Simulation summary

Zr$_{2}$MoTiSi$_{4}$ in Pm by PBEsol (remark: without LO-TO splitting) → ω$_{max}$(Γ) 437 cm⁻¹
Al2B3N5 in R3m, -1.5% biaxial strain in the (0001) plane by PBEsol (remark: without LO-TO splitting) → ω$_{max}$(Γ) 1215 cm⁻¹
LiTlSSe in I2$_{1}$2$_{1}$2$_{1}$ by PBEsol (remark: without LO-TO splitting) → ω$_{max}$(Γ) 375 cm⁻¹
TiPtSi in P63mc by HSE06 (remark: without LO-TO splitting) → ω$_{max}$(Γ) 347 cm⁻¹
NiAs-type barium monoxide, biaxial ε$_{∥}$ = -2%, (10$\bar{1}$0) plane by vdW-DF2 (remark: without LO-TO splitting) → ω$_{max}$(Γ) 418 cm⁻¹; vs observed: unstrained BaO (Fm-3m): highest zone-centre phonon = 146 cm⁻¹ (infrared TO mode)
YAg2 in I4/mmm by r²SCAN (remark: without LO-TO splitting) → ω$_{max}$(Γ) 170 cm⁻¹
Y$_{3}$S$_{2}$ in R$\bar{3}$m by r²SCAN (remark: without LO-TO splitting) → ω$_{max}$(Γ) 294 cm⁻¹
Y2Fe4SnSi3 in Amm2 by PBEsol (remark: doubtful: it relaxed to a cell whose proportions differ from the given one's by over 8%; without LO-TO splitting) → ω$_{max}$(Γ) 429 cm⁻¹